| compound | symmetry | functional | atomic volume [Å³ per atom] | experimental value |
|---|---|---|---|---|
| BaAu₃Ge | P4/nmm | PET-MAD-S 1.6 (machine-learned potential) | 23.6 | - |
| GaAl₄N₅ | I4/m | PET-OMat-S (machine-learned potential) | 8.7 | - |
| Mg₂Ag₂In | P4/mbm | r²SCAN | 19.8 | - |
| Ti3Si2 | P4/mbm | PET-MAD-S 1.6 (machine-learned potential) | 15.2 | - |
| Ba6NO3F2 | C2/m | r²SCAN | 21.7 | - |
| Mg₂YAg | Imm2 | HSE | 22.5 | - |
| Mn₄Co₅Ni | P4/mmm | r²SCAN | 11.5 | - |
| Ag₆Cd₂HgSn₃S₆Se₆ | P1 | PET-OMAD-S (machine-learned potential) | 25.5 | - |
| Rb₂PdF₃Cl | Amm2 | GGA-PBEsol | 22.2 | - |
| Sc₂InN | Cmcm | r²SCAN | 16.9 | - |
| Pb2SeTe | P4/nmm | r²SCAN | 32.3 | - |
| CaZn₂Sb₂ | P-3m1 | GGA-PBEsol | 24.8 | volume 25.50 Å³/atom (diffraction) |
| NaO | Cmce | HSE | 12.9 | NaO (P-62m): volume 12.48 Å³/atom (diffraction) |
| AgInTiS3 | Cmcm | GGA-PBEsol | 20.8 | - |
| AuGaS2 | Cc | GGA-PBEsol | 20.9 | - |
| Ba₂CuO₄ | Fmmm | r²SCAN | 14.9 | - |